Simulation summary

DFT-PBE run on CdZn2Se3 in Imm2 finished: volume per atom = 25.5 Å³ per atom
DFT (LDA) run on orthorhombic ScAlN₂ in Pmmn finished: volume per atom = 9.6 Å³ per atom
PET-OMAD-S (machine-learned potential) run on Ta4WC5 in I4/m finished: volume per atom = 10.8 Å³ per atom
DFT-PBE run on monoclinic SnGeSi₁₀ in Cm finished: volume per atom = 21.7 Å³ per atom
DFT-PBE run on orthorhombic Co₂PtPd in Pmmm finished: volume per atom = 13.4 Å³ per atom
PBE+D3 run on tetragonal Al₂SbAs in P-4m2 finished: volume per atom = 26.3 Å³ per atom
DFT-PBEsol run on monoclinic Ba₄Cl₅F₃ in Pm finished: volume per atom = 24.7 Å³ per atom
SevenNet-l3i5+D3(BJ) (machine-learned potential) run on monoclinic SnPtS₂Se₂ in Pm finished: volume per atom = 21.2 Å³ per atom
PBE+D3(BJ) run on 2H-PbI₂ in P-3m1 finished: volume per atom = 41.8 Å³ per atom [experimental value: volume 41.79 Å³/atom (diffraction)]
PET-OMAD-S (machine-learned potential) run on rhombohedral In₂GaAl₂As₅ in R3m finished: volume per atom = 25.0 Å³ per atom
DFT-PBEsol run on Ni6PGaSn in P-6 finished: volume per atom = 12.1 Å³ per atom
DFT-PBE run on Ni3Te2 in P21/m finished: volume per atom = 17.7 Å³ per atom [experimental value: volume 17.41 Å³/atom (diffraction)]
MACE-MPA-0 (machine-learned potential) run on Mg3ZnO4 in I4/mmm finished: volume per atom = 9.8 Å³ per atom
DFT-PBEsol run on orthorhombic AlIn₂N₃ in Cmc2₁ finished: volume per atom = 13.6 Å³ per atom
rev-vdW-DF2 run on monoclinic Bi₂SbGaTe₆ in Cm finished: volume per atom = 32.5 Å³ per atom
PET-OMat-S+D3(BJ) (machine-learned potential) run on rhombohedral Sb₂Te₃ in R-3m finished: volume per atom = 31.9 Å³ per atom [experimental value: volume 31.97 Å³/atom (302 K, diffraction)]